Calculated properties

Formula & Space group & Case & Functional & Remark & Volume [Å³/atom] & measured \\
\hline
rock-salt PbSe & Fm-3m & -1% biaxial strain in the (001) plane & revTPSS & - & 28 & unstrained PbSe (Fm-3m): volume 28.45 Å³/atom (120 K, diffraction) \\
InGa3Al2N6 & P3m1 & +1.5% equibiaxial strain in (0001) & PET-OMAD-S (machine-learned potential) & - & 12 & - \\
Cd2SeTe & P-4m2 & - & Stillinger-Weber (force field) & - & 31 & - \\
Zn5S3Se2 & R3m & -1.5% equibiaxial strain in (10-10) & MACE-MPA-0 (machine-learned potential) & - & 21 & - \\
NbC & P-6m2 & - & PET-OMat-S (machine-learned potential) & - & 12 & NbC (Fm-3m): volume 11.16 Å³/atom (diffraction) \\
LiCuCl2 & R-3m & - & r2SCAN+D3(BJ) & - & 16 & - \\
ZrTi4N5 & I4/m & uniaxial strain ε = +1.2% along [100] & PET-MAD-S 1.6 (machine-learned potential) & - & 10 & - \\
Hf2Si3C3Sn2 & R3m & - & r²SCAN & - & 16 & - \\
hexagonal-diamond Ge & P6_3/mmc & - & rev-vdW-DF2 & - & 24 & Ge (Fd-3m): volume 22.64 Å³/atom (298 K, diffraction) \\
Na5PF2 & P4/mmm & at 12 GPa & PBE+D3(BJ) & - & 15 & - \\
BaSrZr2O6 & Pmm2 & uniaxial strain ε = -2% along [100] & PET-OMat-S (machine-learned potential) & - & 15 & - \\
Sn2Si3 & Cm & -1% equibiaxial strain in (001) & PET-OMat-S (machine-learned potential) & - & 26 & - \\
ZrIr4Zn & F-43m & at 3 GPa & LDA & - & 16 & - \\
HfSi2 & Immm & - & LDA & - & 15 & HfSi2 (Cmcm): volume 16.23 Å³/atom (diffraction) \\
Mn & Im-3m & at 9 GPa & PBE & - & 11 & Mn (I-43m) at ambient pressure: volume 12.20 Å³/atom (diffraction) \\
cubic CoZrF6 & - & +2% equibiaxial strain in (110) & PBEsol & - & 16 & unstrained CoZrF6 (Fm-3m): volume 15.93 Å³/atom (diffraction) \\
Ti2VCN2 & P-3m1 & - & BLYP & doubtful & 10 & - \\
In4PSb3 & Cm & +2.4% equibiaxial strain in (010) & PBEsol & - & 33 & - \\
Sc2AlGaO6 & Cm & - & PBEsol & - & 11 & - \\
L10 NiFe & P4/mmm & at 3 GPa & EAM (force field) & - & 11 & NiFe (P4/mmm) at ambient pressure: volume 11.49 Å³/atom (diffraction) \\
CaZr2Pb2 & P4/nmm & - & MACE-MPA-0 (machine-learned potential) & - & 29 & - \\
Zr2Ti3N5 & C2/m & - & PBE & - & 11 & - \\
HfSi2O6 & C222 & -0.8% equibiaxial strain in (100) & PET-OMat-S (machine-learned potential) & - & 17 & - \\
SrLaAlO4 & I4mm & - & SevenNet-l3i5 (machine-learned potential) & - & 13 & - \\